ZrVAg [P4/nmm], (101) surface, 11.8 Å film; PBEsol; surface energy: 1.88 J/m2
Ca2CrO6Ta [C2/m, #12], Ni_Cr center, 1 of 4 replaced; N12 (remark: not the ground state); total magnetic moment per cell: 9.999 μ_B; maximum local spin moment: 2.502 μ_B
BiCuO3 [Pnma, #62]; HISS (remark: doubtful); calculated band gap Eg: 0.51 eV
wolframite-type magnesium molybdate; M05; calculated largest energy gap near the Fermi level: 4.879 eV; calculated occupied-unoccupied gap: 4.879 eV [experimental value: MgMoO4 (C2/m): optical gap 4.97 eV (the energy at which the edge's Urbach tails converge, from 100 to 500 K, by optical absorption, on a single crystal)]
Ba2AuCu [Fm-3m]; PET-OMAD-S (machine-learned potential); bulk modulus K: 32 GPa
hP16-tungsten triboride, O_B center, 1 of 36 replaced; HSE06; DOS within ~0.4 eV of EF: 0.101 states/eV per atom
SnSi8C [Cm], (010) surface, 3.7 Å film; LDA; electron affinity χ: 4.45 eV
CoCu2Ni3 [P4mm, #99]; PBEsol; DOS within ~0.2 eV of EF: 1.158 states/eV per atom; spin polarisation in the vicinity of the Fermi level: -65.08 %; GH: 89.51 GPa; Hill Young's modulus EH: 234.8 GPa; elastic constant C11: 360.4 GPa; elastic constant C12: 91.26 GPa